{"formula": "AgAl23Sn12Te12", "sg": "P1", "xc": "HSEsol", "formation energy from the elements [eV/atom]": -0.12}
{"formula": "Cd2Be3Se4S", "sg": "Cmc21", "xc": "r²SCAN+rVV10", "density [g cm⁻³]": 4.89, "energy above the convex hull of competing phases [meV per atom]": 48, "cohesive energy Ec [eV/atom]": 3.68}
{"formula": "RbCuZrS3", "sg": "No. 63", "xc": "DFT (r2SCAN)", "shear elastic modulus [GPa]": 29, "Young's modulus [GPa]": 71}
{"formula": "CsRb5Mg5Br2Cl14", "sg": "No. 36", "xc": "r²SCAN+rVV10", "formation energy from the elements [eV/atom]": -2.26}
{"formula": "PdPt3Bi4", "sg": "No. 164", "case": "(10-11) face", "xc": "DFT (PBEsol)", "surface energy per unit area [J m⁻²]": 0.75}
{"formula": "Zn10Ti19O48", "sg": "No. 10", "xc": "hybrid DFT (HSE06)", "total magnetic moment per atom [μB per atom]": 0.00}
{"formula": "CoHPO3·H2O", "sg": "No. 40", "xc": "r²SCAN+U+rVV10", "cell volume per atom [Å³/atom]": 9.6, "measured": "CoPH3O4 (Pca21): volume = 10.02 Å³/atom (diffraction)"}
{"formula": "TiSn6O8", "sg": "No. 82", "xc": "DD-r²SCANH with spin-orbit coupling", "Eg^dir − Eg (DD-r2SCANH) [eV]": 0.30}
{"formula": "Ni2SiTe", "sg": "R3m", "xc": "DFT (r2SCAN)", "density [g cm⁻³]": 6.95, "energy above the convex hull of competing phases [meV per atom]": 96, "cohesive energy Ec [eV/atom]": 4.37, "electronic density of states at the Fermi level N(EF) [per eV per atom]": 0.46}
{"formula": "Mo4Cr4Tc4Si23", "sg": "No. 1", "case": "(2-41) face, no spin", "xc": "DFT (r2SCAN)", "remark": "may be polar", "surface energy per unit area [J m⁻²]": 2.07}
{"formula": "Li3Nb2VO6", "sg": "No. 63", "case": "(001) face", "xc": "DFT (r2SCAN)", "remark": "may be polar", "surface energy per unit area [J m⁻²]": 2.34}
{"formula": "LiLaLuBiO6", "sg": "No. 4", "xc": "DFT (r2SCAN)", "shear elastic modulus [GPa]": 45, "Young's modulus [GPa]": 112}
{"formula": "KLa4InTe4", "sg": "No. 10", "xc": "r²SCAN+rVV10", "computed VBM–CBM gap [eV]": 0.00}
{"formula": "beryllium fluoride", "sg": "No. 8", "xc": "r²SCAN+rVV10", "density [g cm⁻³]": 1.68, "energy above the convex hull of competing phases [meV per atom]": 29, "cohesive energy Ec [eV/atom]": 5.38, "measured": "BeF2 (amorphous, glass): density = 1.99 g/cm³; BeF2 (β-cristobalite, Fd-3m): cohesive energy = 359.4 kcal/mol"}
{"formula": "InSnNb2S4", "sg": "Pmm2", "xc": "r²SCAN+rVV10", "cell volume per atom [Å³/atom]": 20.6}
{"formula": "NbNi6Be", "sg": "No. 221", "xc": "DFT (r2SCAN)", "density [g cm⁻³]": 8.61, "energy above the convex hull of competing phases [meV per atom]": 46, "cohesive energy Ec [eV/atom]": 4.98, "electronic density of states at the Fermi level N(EF) [per eV per atom]": 0.33}
{"formula": "W2Te2SeS", "sg": "No. 4", "xc": "r²SCAN+rVV10", "formation energy from the elements [eV/atom]": -0.42}
{"formula": "germanium arsenide", "sg": "No. 12", "case": "(001) face", "xc": "DFT (r2SCAN)", "IP [eV]": 5.49}
{"formula": "CsSc2NbS4", "sg": "P2/c", "case": "(100) surface", "xc": "r²SCAN+rVV10", "surface energy per unit area [J m⁻²]": 0.39}
{"formula": "Li8Ca", "sg": "No. 139", "xc": "DFT (r2SCAN)", "total magnetic moment per atom [μB per atom]": 0.00}
{"formula": "MgZn5O6", "sg": "Cm", "xc": "hybrid DFT (HSE06)", "total magnetic moment per atom [μB per atom]": 0.00}
{"formula": "BaSr(CN2)2", "sg": "R-3m", "xc": "HSEsol", "cell volume per atom [Å³/atom]": 18.3}
{"formula": "HfPt5In2", "sg": "I4/mmm", "xc": "DFT (r2SCAN)", "bulk modulus [GPa]": 196}
{"formula": "Cd27Te23Se4", "sg": "No. 216", "xc": "r²SCAN+rVV10", "total magnetic moment per atom [μB per atom]": 0.00}
{"formula": "CsLaThGeS2", "sg": "No. 156", "xc": "r²SCAN+rVV10", "formation energy from the elements [eV/atom]": -1.71}
{"formula": "Ta4GeC3", "sg": "No. 194", "xc": "DFT (PBEsol)", "cell volume per atom [Å³/atom]": 12.4}
{"formula": "olivine-type CaMnGeO4", "xc": "DFT (r2SCAN)", "overpotential for water oxidation to O₂ [V]": 0.75, "ΔG(OH* → O*) [eV]": 1.30, "OH adsorption free energy [eV]": 0.09}
{"formula": "dysprosium aluminate perovskite", "xc": "DFT (r2SCAN)", "formation energy from the elements [eV/atom]": -3.67, "measured": "formation enthalpy = -1794.6 kJ/mol, or -3.72 eV/atom (perovskite, 298 K)"}
{"formula": "K2Li3GaSe4", "sg": "Ibam", "xc": "hybrid DFT (HSE06)", "total magnetic moment per atom [μB per atom]": 0.00}
{"formula": "TlIn(BO3)2", "sg": "No. 148", "xc": "DFT (r2SCAN)", "high-frequency dielectric constant ε∞ (r2SCAN)": 3.89}
{"formula": "Ba2AgReO6", "sg": "No. 225", "xc": "DFT (r2SCAN)", "formation energy from the elements [eV/atom]": -2.19}
{"formula": "Mg6Cd6PbSn11P24", "sg": "C2", "xc": "HSEsol", "total magnetic moment per atom [μB per atom]": 0.00}